DFT results

| crystal | symmetry | system | experiment | method | theoretical E_gap [eV] |
|---|---|---|---|---|---|
| Ba2ZrSnO6 | Fm-3m | - | BaZr0.5Sn0.5O3 (alloy, Pm-3m): band gap = 4.2 eV (UV-vis diffuse reflectance at room temperature) | LAK | 4.8 |
| lanthanum oxide | P4_2/mcm | - | La2O3 (P-3m1): band gap = 6.0 eV | M06-SX | 2.4 |
| Cu2SiS3 | Cmc21 | -3% biaxial strain in the (001) plane, other dimensions held | unstrained Cu2SiS3 (Cc): band gap = 2.56 eV (powder) | DFT-PBEsol | 1.1 |
| niobium diarsenide | C2/m | +3% (100) biaxial strain | unstrained NbAs2 (C2/m): band gap = 0 eV (a metal, no gap) | rSCAN | 0.0 |
| TaTiSi2C4 | P3m1 | - | - | HSEsol | 0.0 |
| InAl2P2Sb | I-4m2 | under 2 GPa | - | DFT-HSE06 | 1.6 |
| K3O4Cl | I4/mmm | - | - | DFT-r2SCAN | 0.0 |
| Sc6Ru2Li3Ag | I4mm | - | - | r2SCAN+rVV10 | 0.0 |
| rhombohedral ScCuO2 | - | - | optical gap = 3.88 eV (3-layer polytype, powder, UV-vis absorption spectra) | DFT-HSE06 | 3.8 |
| ordered TiSnTe1.5S0.5Se2 | P1 | - | - | DFT (LDA) | 0.2 |
| Zr2CN | I4_1/amd | - | - | BEEF-vdW | 0.0 |
| ordered Co2Si0.5Ge0.5 | Imma | - | - | DFT-PBEsol | 0.0 |
| CaLaAsTe | R3m | on the lattice of CaLaAsSe | - | r2SCAN+D3(BJ) | 0.8 |
| ZnCdP4 | Pc | +4.5% shear strain between [010] and [001] | - | PBEsol+D3(BJ) | 1.3 |
| Sn2NbS3Se3 | P3m1 | under 2 GPa | - | HSE06+D3(BJ) | 0.0 |
| ordered Mg0.5Zn0.5S | Pna2_1 | +0.5% (001) biaxial strain | - | HISS | 4.5 |
| Ni9In2Sb | P-3m1 | - | - | HSEsol | 0.0 |
| Ta2Zr2VN5 | P-6m2 | lattice parameters set to Ta2Nb2VN5 values | - | DFT-HSE06 | 0.0 |
| NbWRu6Si4 | I4/mmm | +1% [001] uniaxial strain | - | DFT-HSE06 | 0.0 |
| InAl3P3As | P3m1 | - | - | HISS | 2.4 |
| Ba2MgS2Br2 | I4/mmm | -1% (100) biaxial strain | - | WC | 2.4 |
| LaZn2P2 | I4/mmm | - | - | DFT-HSE06 | 0.0 |
| AlB2-type vanadium diboride | P6/mmm | +1.5% [0001] uniaxial strain | unstrained VB2 (P6/mmm): band gap = 0 eV (a metal, no gap) | DFT-PBEsol | 0.0 |
| MgCd3O4 | P-43m | - | - | DD-r2SCANH | 2.4 |
| bismuth oxyselenide | I4/mmm | -1.5% (110) biaxial strain | - | DFT-HSE06 | 1.2 |
| magnesium hafnate | R3c | - | - | DFT-HSE06 | 7.0 |
| RbInO2 | R-3m | uniaxial strain ∥ [0001]: +3%, transverse dimensions constant | - | r2SCAN+rVV10 | 2.6 |
| ordered Y2S2Te0.5Se0.5 | C2/m | - | - | r2SCAN+rVV10 | 2.2 |
| chalcopyrite ZnGeP2 | I-42d | +2.25% shear strain between [100] and [001] | unstrained ZnGeP2 (chalcopyrite, I-42d): band gap = 2.2 eV (0 K, direct) | DFT-HSE06 | 1.8 |
| Na2HgO2 | I4/mmm | uniaxial strain ∥ [100]: -1.5%, transverse dimensions constant | - | DFT-PBEsol | 1.6 |
| ordered ZnGe0.5Si0.5N2 | Pm | - | - | HSE12 | 2.4 |
| IrGe | R-3m | - | IrGe (B13, MnP type, Pnma): band gap = 0 eV (a metal, no gap) | DFT-PBEsol | 0.0 |